Simulation summary

- LuWN3 (space group R3c): TM volume per atom 12.1 Å³ per atom
- RbK2OsO4 (space group I-4m2): r2SCAN+rVV10 volume per atom 18.0 Å³ per atom
- TiAg$_{2}$ (space group P6/mmm, No. 191): EAM (force field) volume per atom 17.8 Å³ per atom
- LaPS (space group Pnma, No. 62): PET-OMAD-S+D3(BJ) (machine-learned potential) volume per atom 21.8 Å³ per atom
- MgLa3Al2 (space group P-3m1): PET-OMat-S (machine-learned potential) volume per atom 28.5 Å³ per atom
- Ti$_{2}$VTa$_{2}$C$_{5}$ (space group Cm, No. 8): hybrid DFT (HSE06) volume per atom 10.2 Å³ per atom
- LiLa2O3H (space group Immm): DFT-PBEsol volume per atom 12.1 Å³ per atom
- W$_{4}$Mo$_{4}$Cr (space group Fmmm, No. 69): DFT-PBEsol volume per atom 15.1 Å³ per atom
- Ag$_{8}$In$_{3}$ (space group C2/m, No. 12): PET-OMAD-S (machine-learned potential) volume per atom 17.9 Å³ per atom
- Ru$_{2}$NiAl$_{2}$ (space group I4mm, No. 107): PET-OMat-S (machine-learned potential) volume per atom 13.1 Å³ per atom
- Cs$_{2}$AgVS$_{4}$ (space group Fddd, No. 70): PET-OMAD-S+D3(BJ) (machine-learned potential) volume per atom 27.5 Å³ per atom; vs experiment: volume 30.87 Å³/atom (diffraction)
- AuIn$_{8}$ (space group I4/mmm, No. 139): DFT-PBEsol volume per atom 24.1 Å³ per atom
- Y$_{3}$Sn$_{4}$ (space group Cmcm, No. 63): PET-MAD-S 1.6 (machine-learned potential) volume per atom 27.4 Å³ per atom
- KICl$_{2}$ (space group C2/c, No. 15): r2SCAN+D3(BJ)-ATM+SOC volume per atom 36.3 Å³ per atom; vs experiment: KICl2 (P21/c): volume 33.47 Å³/atom (diffraction)
- LaYO$_{3}$ (space group R$\bar{3}$, No. 148): DFT (r2SCAN) volume per atom 16.0 Å³ per atom
- Hf$_{3}$MoC$_{2}$N$_{2}$ (space group C2, No. 5): DFT (r2SCAN) volume per atom 11.6 Å³ per atom
- ordered SrZnIn$_{1.5}$Ga$_{1.5}$ (space group C2, No. 5): hybrid DFT (HSE06) volume per atom 23.8 Å³ per atom
- Sc2Pd2Sn (space group P4/mbm): PET-OMat-S (machine-learned potential) volume per atom 19.4 Å³ per atom
- ordered Sn$_{0.4}$Ge$_{0.6}$Se$_{0.2}$Te$_{0.8}$ (space group R3m, No. 160): DFT (r2SCAN) volume per atom 29.0 Å³ per atom
- ordered Ga$_{0.7}$Al$_{0.3}$ (space group C2/m, No. 12): MACE-MPA-0 (machine-learned potential) (remark: doubtful: it relaxed to a cell whose proportions differ from the given one's by over 8%) volume per atom 17.8 Å³ per atom
- ordered IrRhZnAl$_{0.5}$In$_{0.5}$ (space group P$\bar{4}$2m, No. 111): DFT (r2SCAN) volume per atom 14.2 Å³ per atom
- Ba3Sr3Sn2O2 (space group R-3m): DFT-PBEsol volume per atom 29.1 Å³ per atom
- ScFeAl2 (space group P4/mmm): DFT-PBEsol (remark: doubtful: it relaxed to a cell whose proportions differ from the given one's by over 8%) volume per atom 14.9 Å³ per atom
- ordered Ga$_{0.2}$Al$_{0.8}$P$_{0.4}$As$_{0.6}$ (space group R3m, No. 160): DFT (LDA) volume per atom 21.3 Å³ per atom
- geikielite (MgTiO$_{3}$): r2SCAN+D3(BJ) volume per atom 10.1 Å³ per atom; vs experiment: volume 10.26 Å³/atom (diffraction)
- Zr$_{4}$GaB (space group P4/mcc, No. 124): DFT (LDA) volume per atom 17.3 Å³ per atom
- Cd$_{3}$SnSe$_{4}$ (space group I$\bar{4}$2m, No. 121): DFT-PBEsol volume per atom 30.2 Å³ per atom
- La$_{2}$Pt$_{2}$GaGe$_{5}$ (space group Amm2, No. 38): DFT (r2SCAN) volume per atom 20.2 Å³ per atom
- Mg$_{2}$Rh$_{2}$Si (space group P4/mbm, No. 127): PET-OMat-S (machine-learned potential) volume per atom 16.3 Å³ per atom
- CeNi2P2 (space group I4/mmm): PET-OMat-S (machine-learned potential) volume per atom 14.6 Å³ per atom
- chalcopyrite LiGaTe$_{2}$: PET-MAD-S 1.6 (machine-learned potential) volume per atom 29.9 Å³ per atom
- ordered Cs$_{0.25}$Rb$_{0.75}$F$_{2}$ (space group Immm, No. 71): r2SCAN+SOC volume per atom 19.2 Å³ per atom